First-principles data

Crystal	Space group	System	Method	Remark	ω_max(Γ) [cm-1]	expt.
hexagonal boron nitride	-	uniaxial [1-100] strain of -1%	GFN1-xTB (tight binding)	without LO-TO splitting	1284	unstrained BN (hexagonal, P63/mmc): highest zone-centre phonon = 1370 cm⁻¹ (Lorentz oscillator parameters from literature infrared data)
cubic perovskite yttrium orthoaluminate	-	-	DFT (PBE)	without LO-TO splitting	759	-
zincblende cadmium selenide	F-43m, no. 216	uniaxial [001] strain of -1.5%	bond-order (force field)	without LO-TO splitting	229	unstrained CdSe (zincblende, F-43m): zone-centre TO phonon = 169 cm⁻¹ (300 K)
magnesium silicon nitride	P3m1, no. 156	-	PET-OMat-S (machine-learned potential)	without LO-TO splitting	1014	MgSiN2 (wurtzite-derived orthorhombic, Pna21): highest zone-centre phonon = 1026 cm⁻¹ (powder, Raman)
lonsdaleite germanium	-	-1.2% equibiaxial strain in (0001)	PET-MAD-S 1.6 (machine-learned potential)	without LO-TO splitting	294	unstrained Ge (4-layer polytype, P63/mmc): highest zone-centre phonon = 299 cm⁻¹ (powder, Raman)
B2 NiAl	Pm-3m	+2% uniaxial strain along [111]	DFT (PBEsol)	without LO-TO splitting	307	-
ScPO4	I-4	-	PET-OMAD-S (machine-learned potential)	without LO-TO splitting	1064	-
LuInGa₂O₆	P-3m1, no. 164	-	DFT (PBEsol)	without LO-TO splitting	681	-
VRu₂TaO₈	Cmm2, no. 35	-	SevenNet-0 (machine-learned potential)	without LO-TO splitting	660	-
Ir₂RhAl₃	P4/mmm, no. 123	-	DFT (PBE)	without LO-TO splitting	414	-
B20 osmium monosilicide	-	-	r2SCAN meta-GGA	without LO-TO splitting	481	-
Sn₃S₂Se	I4/mmm, no. 139	-	DFT (PBEsol)	without LO-TO splitting	170	-